Simulation summary

Task: estimate the PET-OMat-S (machine-learned potential) result for CrReO4 (P-43m).
Answer: cell volume per atom 14.7 A^3/atom
As measured, CrReO4 (C2/m) has a volume of 10.23 Å³/atom (diffraction).

Task: estimate the GGA-PBEsol result for a (11-20) slab of As1 In3 P1 Sb1 (P3m1) (d_slab = 4.3 Å).
Answer: E_surf 0.42 J/m^2

Q: What does GGA-PBEsol give for a sheet of Cr2Br5Cl?
A: The formation energy per atom is -0.96 eV/atom.

Task: estimate the HSE06@PBE result for a (100) slab of beta-NaFeO2-type MgSiN2 (d_slab = 8.0 Å).
Answer: calculated min. direct gap 3.451 eV
Experiment gives MgSiN2 (Pna21) a smallest direct gap of 6.35 eV (film, optical transmittance).

Q: What does HSE06@PBE give for a nanosheet of Pt1 S4 Sn1 (C2/m) (4 layers thick)?
A: The CBM depth below vacuum is 4.95 eV.

Task: estimate the GFN1-xTB (tight binding) result for ordered TiMo0.5W0.5S4 (Pm) (remark: doubtful: it relaxed to a cell whose proportions differ from the given one's by over 8%).
Answer: cell volume per atom 17.0 A^3/atom

Task: estimate the GGA-PBEsol result for a (110) slab of Ag2 Al5 Ni1 (Pmm2) (d_slab = 4.7 Å).
Answer: density of states within about 0.2 eV of the Fermi energy 0.353 states/eV per atom

Q: What does HSEsol give for a (11-20) slab of C1 Ge1 (R-3m) (d_slab = 8.1 Å)?
A: The WF is 4.49 eV.

Task: estimate the GGA-PBE result for Ge1 Hf1 O8 Si2 (Pmmm).
Answer: direction-averaged hole mass mh (harmonic mean) 1.766 m_e, polycrystalline shear modulus in the Voigt-Reuss-Hill approximation 130.2 GPa, aggregate Young's modulus Y (VRH) 327.6 GPa, ω_max(Γ) of the simulation cell 913.0 1/cm, νH 0.258 and polycrystalline longitudinal sound velocity 8.048 km s⁻¹

Q: What does GGA-PBE give for a (100) slab of ordered Si0.5Ge0.5O2 (Cmmm) (d_slab = 12.3 Å)?
A: The CBM depth below vacuum is 5.47 eV.

Task: estimate the r²SCAN result for ordered Al0.25In0.75 (I4/mmm) (remark: doubtful).
Answer: density of states within about 0.4 eV of the Fermi energy 0.406 states/eV per atom

Q: What does revPBE give for B8 Fe4 Ni3 Pd1 (Cm)?
A: The formation energy per atom is -0.26 eV/atom.

Q: What does GGA-PBE give for N_O in Cu2 O1 (Cmme) (12.5% N doping, +2.4% biaxial strain in the (110) plane)?
A: The unit-cell parameter b is 6.239 Å, the lattice constant c is 4.412 Å, the average of the 4 shortest interatomic distances from the doping site is 1.824 Å and the volume change per atom is -0.728 %.

Q: What does GGA-PBEsol give for a (100) slab of S2 Se1 Zn3 (Imm2) (d_slab = 5.7 Å)?
A: The CBM depth below vacuum is 3.63 eV.

Q: What does MACE-MPA-0 (machine-learned potential) give for BeVMn (Ama2)?
A: The cell volume per atom is 10.7 A^3/atom.

Q: What does LDA give for the (001) surface of Ta2VC3 (Immm) (9.1 Å film)?
A: The E_surf is 4.01 J/m^2.